{"formula": "trigonal ordered Mg0.25Cd0.25Zn0.5O", "sg": "P3m1", "xc": "MACE-MPA-0 (machine-learned potential)", "formation energy [eV/atom]": -1.73}
{"formula": "L12 FePt3", "sg": "Pm-3m", "xc": "r²SCAN", "remark": "not the ground state", "D(E) averaged from about 0.2 eV below to about 0.2 eV above EF [states/eV per atom]": 0.732, "spin polarisation of the electronic states near the Fermi level [%]": -21.52, "largest on-site spin moment [μ_B]": 3.486, "lab value": "ordered moment = 3.3 μB (for Fe, neutron diffraction)"}
{"formula": "trigonal ordered CdSe0.5Te0.5", "sg": "P3m1", "case": "-1.5% biaxial strain in the (11-20) plane", "xc": "PET-MAD-S 1.6 (machine-learned potential)", "volume per atom [Å3/atom]": 31.6}
{"formula": "hexagonal ordered Sn0.5Si0.5O2", "sg": "P-6m2", "xc": "r2SCAN+D3(BJ)", "calculated E_gap [eV]": 3.58}
{"formula": "wurtzite InAs", "xc": "PET-OMAD-S+D3(BJ) (machine-learned potential)", "GH [GPa]": 23.83, "polycrystalline Young's modulus (Hill) [GPa]": 62.94, "elastic stiffness c11 [GPa]": 92.29, "elastic stiffness c12 [GPa]": 47.75, "elastic stiffness c13 [GPa]": 35.16, "elastic stiffness c33 [GPa]": 105.9, "lab value": "InAs (F-43m): shear modulus = 30.5 GPa (isotropic average), Young's modulus = 74 GPa"}
{"formula": "monoclinic CO2", "sg": "C2", "case": "-4.5% biaxial strain in the (001) plane", "xc": "GGA-PBEsol", "unit-cell parameter a [Å]": 5.788, "unit-cell edge length b [Å]": 9.542, "cell length c [Å]": 4.072, "calculated density [g/cm³]": 2.806, "mean distance to the closest neighbouring atom [Å]": 1.376, "distance from carbon to the closest atom in its first coordination shell [Å]": 1.364, "lab value": "unstrained CO2 (solid, Pa-3): density = 1.56 g/cm³ (solid)"}
{"formula": "monoclinic Cd3SeTe2", "sg": "Cm", "case": "+1% uniaxial strain along [001]", "xc": "GGA-PBEsol", "volume per atom [Å3/atom]": 32.2}
{"formula": "tetragonal ordered SrZr0.5Hf0.5O3", "sg": "I4/m", "xc": "RPBE", "remark": "doubtful: it includes the strain energy of another functional's geometry", "relative energy E_rel (reference: P4/mmm structure) [meV atom⁻¹]": -29.16}